Task: estimate the PBE+D3(BJ) result for 1T-SnSe2 (P-3m1) (+1.5% uniaxial strain along [1-100]).
Answer: lattice constant a 3.876 Å, lattice constant c 5.955 Å, density 5.983 g/cm³, mean distance to the nearest neighbour 2.727 Å, shortest distance from Se to its first shell of neighbours 2.727 Å and longest distance from Se to its first shell of neighbours 2.746 Å
In experiments on unstrained SnSe2 (hexagonal layered, P-3m1), a = 3.81, c = 6.133 Å (powder X-ray diffraction). In experiments on unstrained SnSe2 (trigonal, P-3m1), the density is 6.01 g/cm³.

Task: estimate the HSE06@PBE result for CdI2-type MgI2 (P-3m1) (+2.4% biaxial strain in the (0001) plane).
Answer: theoretical band gap 4.25 eV

Q: What does HSE06 give for ordered In₀.₂₅Ga₀.₂₅Al₀.₅Sb (P4̄m2, No. 115)?
A: The theoretical band gap is 0.98 eV.

Q: What does PBEsol+D3(BJ) give for BeCd₂Hg₂Te₅ (R3m, No. 160)?
A: The volume is 30.8 Å³ per atom.

Task: estimate the PBE+D3(BJ) result for zinc blende molybdenum mononitride.
Answer: formation energy -0.10 eV per atom
Experimentally, MoN (phase not stated) has a formation enthalpy of -17 kcal/mol.

Q: What does PBE+D3(BJ) give for AsIMo (Pnma, No. 62) ((001) biaxial strain, ε = +1%)?
A: The longest distance from As to its first shell of neighbours is 2.886 Å and the strain normal to the (001) plane is -0.502 %.

Task: estimate the HSE06@PBE result for zirconium molybdate (P3̄m1, No. 164).
Answer: theoretical smallest direct gap 4.981 eV

Q: What does MACE-MPA-0 (machine-learned potential) give for aluminum trichloride (Pm3̄m, No. 221)?
A: The volume is 25.9 Å³ per atom.
As measured, AlCl3 (C2/m) has a volume of 22.09 Å³/atom (diffraction).

Q: What does RPBE give for Co₂SiV (Fm3̄m, No. 225)?
A: The theoretical band gap is 0.00 eV.

Q: What does r²SCAN give for AlPdZn₂ (F4̄3m, No. 216)?
A: The formation energy is -0.35 eV per atom.

Q: What does PBE give for GaBAsSb (R3m) (on the lattice of InBAsSb) (remark: without LO-TO splitting)?
A: The highest zone-center phonon is 518 cm⁻¹.

Q: What does HSE06 give for Ca3VO4 (Pm-3m)?
A: The theoretical band gap is 4.09 eV.

Q: What does PBEsol give for L10 AgAu ((100) biaxial strain, ε = +1%)?
A: The volume is 17.1 Å³ per atom.

Q: What does optB88-vdW give for CoNi₂Pd (P2/m, No. 10)?
A: The density of states within about 0.2 eV of the Fermi level is 1.377 states/eV per atom, the mean Fermi velocity is 2.484 10⁵ m/s, the spin polarisation near the Fermi level is -78.22 % and the largest spin moment on one atom is 1.740 μB.

Q: What does PBEsol give for TaNb3 (Fm-3m) (on the lattice of TaW3)?
A: The density of states within about 0.2 eV of the Fermi level is 1.270 states/eV per atom and the mean Fermi velocity is 5.808 10⁵ m/s.

Task: estimate the PBEsol result for BaH2 (Pnma).
Answer: static dielectric constant 10.6